Calculated properties

[r²SCAN+rVV10] Cd₂HgTe₃ (Cc): formation energy = -0.4 eV per atom
[r²SCAN+U] double perovskite ReMnCa₂O₆: formation energy = -2.6 eV per atom
[r2SCAN] Hg₂Sb₂O₇ (Fd3̄m): formation energy = -1.2 eV per atom
[r2SCAN] Sn₃Sr₄O₁₀ (I4/mmm): formation energy = -2.5 eV per atom
[r2SCAN] NaBa3NbO6 (R-3c): formation energy = -2.9 eV per atom
[r2SCAN] LaRhAs (I41md): formation energy = -1.3 eV per atom
[r²SCAN+rVV10] Ta₂Cr₂O₁₁ (R3̄m): formation energy = -2.4 eV per atom
[r2SCAN] RuYCaSrO₆ (Pc): formation energy = -2.7 eV per atom
[r2SCAN] V₂Bi₄O₁₁ (P1̄): formation energy = -1.9 eV per atom
[r2SCAN] Mg₂BiO₄ (Fd3̄m): formation energy = -2.1 eV per atom
[r2SCAN] cubic Al₃Ti: formation energy = -0.4 eV per atom [observed: Al3Ti (I4/mmm): formation enthalpy -147.7 kJ/mol (298 K, direct reaction calorimetry)]
[r2SCAN] SnPtS (Pca2₁): formation energy = -0.7 eV per atom
[r2SCAN] IrBa₂O₃ (Immm): formation energy = -2.1 eV per atom
[r2SCAN] ZnKB₃O₆ (P1̄): formation energy = -2.4 eV per atom
[r²SCAN+rVV10] BaGaAlTe4 (P4/nbm): formation energy = -1.0 eV per atom
[r2SCAN] HfNF (P2₁/c): formation energy = -2.8 eV per atom
[r2SCAN] BiCu₂O₆P (Pnma): formation energy = -1.5 eV per atom
[r2SCAN] PdAuF5 (P-1): formation energy = -1.3 eV per atom
[r2SCAN] Li₂Na₂B₂O₅ (Cmcm): formation energy = -2.4 eV per atom
[r²SCAN+rVV10] ordered Cs₀.₄Li₀.₆I (C2/m): formation energy = -1.5 eV per atom
[r²SCAN+rVV10] ordered GeSe₀.₅S₀.₅ (R3m): formation energy = -0.2 eV per atom
[r2SCAN] YLa₂O₃ (P3̄m1): formation energy = -3.1 eV per atom
[r²SCAN+rVV10] GaBiS₃ (Ama2): formation energy = -0.6 eV per atom
[r2SCAN] cubic double perovskite WZnBa₂O₆: formation energy = -2.7 eV per atom